First-principles data

crystal; symmetry; theory; result; experiment
tetragonal ZnGa2GeAs4; I-4, tetragonal; r²SCAN; computed least direct gap 0.49 eV; -
monoclinic KLa2AlTa2O10; C2/c, monoclinic; r²SCAN; computed least direct gap 3.24 eV; -
orthorhombic CsLa2AgSe4; Cmcm, orthorhombic; HSE06; "computed least direct gap 2.17 eV; computed band gap with spin-orbit coupling 2.04 eV"; -
orthorhombic SnO2 (tin(IV) oxide); Pnma, orthorhombic; HSE06; "computed least direct gap 3.08 eV; computed band gap with spin-orbit coupling 3.08 eV"; "SnO2 (phase not stated): band gap = 3.6 eV (macroscopic bulk); SnO2 (rutile, P42/mnm): band gap = 3.5 eV"
orthorhombic ScClF2; Cmmm, orthorhombic; HSE06+D3; "computed least direct gap 5.55 eV; density 2.46 g/cm³; energy above competing phases 26 meV/atom"; -
rhombohedral GdIn17SiSe8S9; R3m, rhombohedral; HSE06; computed least direct gap 1.10 eV; -
orthorhombic KY2CuS4; Cmcm, orthorhombic; HSE06; "computed least direct gap 2.08 eV; computed band gap with spin-orbit coupling 1.94 eV"; -
wurtzite zinc monosulfide; -; HSE06; "computed least direct gap 3.35 eV; density 4.05 g/cm³; energy above competing phases -121 meV/atom"; band gap = 3.91 eV (2H, 2 K, gap at Gamma), density = 4.09 g/cm³ (wurtzite 2H, X-ray density)
tetragonal TlCuF3; I4/mcm, tetragonal; HSE06; computed least direct gap 3.75 eV; -
monoclinic TlAlS2; C2/c, monoclinic; HSE06; "computed least direct gap 2.62 eV; computed band gap with spin-orbit coupling 2.31 eV"; -
monoclinic TlSbO2; C2/c, monoclinic; HSE06; "computed least direct gap 2.91 eV; computed band gap with spin-orbit coupling 1.73 eV"; -
KLa2AgTe4; P2/m; HSE06; "computed least direct gap 2.08 eV; computed band gap with spin-orbit coupling 1.57 eV"; -
cubic Sr3GeSe4; I-43m, cubic; HSE06; "computed least direct gap 3.16 eV; computed band gap with spin-orbit coupling 3.01 eV"; -
monoclinic CaCo2O4; P2/m, monoclinic; HSE06; computed least direct gap 3.99 eV; -
orthorhombic AgZnAlTe3; C2221, orthorhombic; HSE06; computed least direct gap 2.01 eV; -
cubic CuZn4S4F; P213, cubic; r²SCAN; computed least direct gap 1.43 eV; -
orthorhombic TiO2 (titanium(IV) oxide); Pbcn, orthorhombic; HSE06; computed least direct gap 3.87 eV; TiO2 (anatase, I41/amd): smallest direct gap = 3.98 eV (experiment quoted from earlier work)
monoclinic La2CrO6; C2/c, monoclinic; HSE06; computed least direct gap 3.30 eV; band gap = 2.39 eV (powder, diffuse reflectance absorption edge)
rhombohedral KYMgCdSeS3; R3m, rhombohedral; HSE06; "computed least direct gap 2.92 eV; computed band gap with spin-orbit coupling 2.75 eV"; -
wurtzite GaP; P63mc; PBEsol; "computed least direct gap 1.28 eV; computed band gap with spin-orbit coupling 1.24 eV"; "GaP (P63mc): band gap = 2.19 eV (nanostructure, film, 10 K, photoluminescence excitation); GaP (wurtzite, P63mc): band gap = 2.13 eV (nanostructure, 4 K)"
monoclinic CaHf4N6; P2/m, monoclinic; HSE06; "computed least direct gap 2.54 eV; computed band gap with spin-orbit coupling 2.33 eV"; -
monoclinic Al8P2S9; C2, monoclinic; HSE06; "computed least direct gap 2.82 eV; density 2.26 g/cm³; energy above competing phases 41 meV/atom"; -
monoclinic Lu7BiO12; C2/c, monoclinic; HSE06; "computed least direct gap 3.76 eV; computed band gap with spin-orbit coupling 3.39 eV"; -
rhombohedral Ac2ScGaO6; R-3, rhombohedral; HSE06; computed least direct gap 6.17 eV; -
tetragonal lanthanum orthovanadate; -; r2SCAN+U; "computed least direct gap 3.50 eV; computed band gap with spin-orbit coupling 3.48 eV"; LaVO4 (P21/c): optical gap = 3.4 eV (roughly, from a Tauc plot that assumes an indirect gap, at room temperature, by diffuse reflectance, on a polycrystal)
orthorhombic Cd3WN4; Pmn21, orthorhombic; HSE06; "computed least direct gap 2.30 eV; computed band gap with spin-orbit coupling 2.26 eV; density 7.84 g/cm³; energy above competing phases 175 meV/atom"; -
orthorhombic CaMgPO3N; Pnma, orthorhombic; HSE06; computed least direct gap 5.65 eV; -
Co2(SeO3)(TeO3); R3; r2SCAN+U+rVV10; computed least direct gap 3.02 eV; -
monoclinic CuTcO4; C2/m, monoclinic; HSE06; computed least direct gap 1.63 eV; -
monoclinic CsRbMo3Tc3Sb3Se3; P21/m, monoclinic; HSE06; computed least direct gap 0.35 eV; -
LiBeP; P4/nmm; HSE06; computed least direct gap 2.24 eV; -
monoclinic MgBe2(PO4)2; P21/c, monoclinic; HSE06; computed least direct gap 7.95 eV; -